We ran RPBE on the (010) surface of Ni3B (space group Pnma) (remark: on (010), C next to B and Ni, O to Ni) and found that its RPBE energy barrier for dissociative chemisorption of CO(g) is 0.89 eV, its ΔE‡(CO* dissociation, RPBE) is 2.55 eV, its CO dissociation TS energy (RPBE) is 0.89 eV and its dissociative chemisorption energy of CO with fragments on neighbouring sites at the RPBE level is 0.08 eV. We ran r2SCAN+rVV10 on LiInGeO4 (space group P4122) and found that its magnetic moment is 0.00 μB/atom. When Pb4ZnF10 (space group I4/mmm) is calculated with r2SCAN, the formation energy from the elements is -2.55 eV per atom. When Ba2La5Cu12 (space group R-3m) is calculated with r2SCAN, the atomic volume is 23.6 Å^3/atom. We ran r2SCAN+U on cubic CsFeO2 and found that its formation energy from the elements is -1.76 eV per atom. When calcium hydrogen phosphate (space group Cc) is calculated with r2SCAN, the atomic volume is 10.8 Å^3/atom. When CaHPO4 (P1) is measured, the volume is 11.05 Å³/atom (diffraction). We ran our DFT code (r2SCAN) on As-doped ZnTe (10^18.35 cm⁻³) grown at 950 °C with an anion share of 0.25 and found that its log10 p (cm^-3) is 18.30, its log10 of the compensating charge concentration in cm⁻³ is 12.51, its log10 of the solubility limit in cm⁻³ is 20.41 and its μ − μ_sat is -1.04 eV. We ran r2SCAN on Sr2PtH2 (space group P-3m1) and found that its formation energy from the elements is -0.64 eV per atom. We ran r2SCAN+rVV10 on CrTiO5 (space group Cc) and found that its atomic volume is 12.9 Å^3/atom. When calcium orthovanadate (space group C2/m) is calculated with r2SCAN, the formation energy from the elements is -3.09 eV per atom. Measurements on Ca3V2O8 (R3c) find a formation enthalpy of -3782.5 kJ/mol, or -3.0156 eV/atom (298 K). When a (101) slab of Th2SbO2 (space group I4/mmm) is calculated with r2SCAN, the surface energy is 1.24 J m⁻². When WIr (space group P4/mmm) is calculated with PBE, the D_calc is 20.61 g/cm³, the cohesive energy is 8.16 eV per atom and the DOS at the Fermi level is 0.44 per eV per atom. We ran r2SCAN+rVV10 on thorium ditelluride (space group Pnma) and found that its formation energy from the elements is -1.43 eV per atom. We ran VASP (PBE) on the Au overlayer formed on −2%-strained Pd(100) at T = 380 K and F = 0.5 ML s⁻¹ and found that its activation energy for step descent is 0.488 eV, its log10(island count per cm2) is 12.42, its exposed seed area fraction after 1 ML of deposition is 1.66 % and its atoms embedded in the seed layer by exchange is 0.0 %. When Ag on Ag(100) at +2% strain, at 300 K and 1 ML/s is calculated with VASP (PBE), the terrace migration energy Em is 0.470 eV, the activation energy for step descent is 0.600 eV, the log10(island count per cm2) is 12.59, the exposed seed area fraction after 1 ML of deposition is 30.1 % and the atoms embedded in the seed layer by exchange is 0.0 %. We ran our DFT code (PBEsol) on Si: the Si(001) surface with 1 As, 1 P, 1 Si and 2 H added, structure ffdbc8 and found that its relative energy (starting structure = 0) is -0.91 eV. We ran r2SCAN+rVV10 on niobium oxytrifluoride (space group Cmcm) and found that its atomic volume is 12.8 Å^3/atom. When NbIO6 (space group P312) is calculated with r2SCAN+D4, the atomic volume is 14.9 Å^3/atom. When a (201) slab of Th3Si2 (space group P4/mbm) is calculated with r2SCAN, the surface energy is 1.31 J m⁻². When C11b molybdenum disilicide is calculated with PBE, the magnetic moment is 0.00 μB/atom. When CsSbF6 (space group R-3) is calculated with HSE06, the calculated lowest direct bandgap is 7.92 eV. We ran r2SCAN on calcite-type aluminum orthoborate (gap: HSE06, wavelength: 193, thickness: 500) and found that its calculated Kane energy at the minimum direct band gap is 0.20 eV. When ScAlCO (space group P63mc) is calculated with HSE06, the calculated lowest direct bandgap is 3.45 eV. When LaY2Cu3Si3 (space group P-6m2) is calculated with r2SCAN, the calculated E_gap is 0.00 eV. We ran r2SCAN+rVV10 on Cs2PdI2Cl4 (space group I4/mmm) and found that its D_calc is 4.43 g/cm³, its E_compound − E_competing phases is -28 meV per atom and its cohesive energy is 2.94 eV per atom. When Hg2(SO3)(SO4) (space group Pm) is calculated with r2SCAN, the atomic volume is 13.7 Å^3/atom. When Rh3In/Os(0001) under +2% strain at 110 °C and 10000 Pa is calculated with RPBE, the minimum site-exchange energy with the second layer is 1.20 eV and the forward barrier of the O + H step is 1.30 eV. When BaPtAl (space group P4/nmm) is calculated with r2SCAN+rVV10, the formation energy from the elements is -0.86 eV per atom. When SiGeO4 (ATO framework) with 10 CF2 linkages is calculated with r2SCAN-D4, the stiffness under uniform strain is 44.7 GPa and the D_calc is 2.78 g/cm³. We ran r2SCAN+U on silver(I) chromate (space group Pnma) and found that its atomic volume is 13.7 Å^3/atom. Experimentally, it has a volume of 13.99 Å³/atom (diffraction). We ran r2SCAN on CdZnTe2 (space group I-42d) and found that its calculated E_gap is 1.41 eV. We ran r2SCAN on a (001) slab of BaAl2Ge2 (space group I4/mmm) (another cut of the same face) and found that its surface energy is 1.05 J m⁻².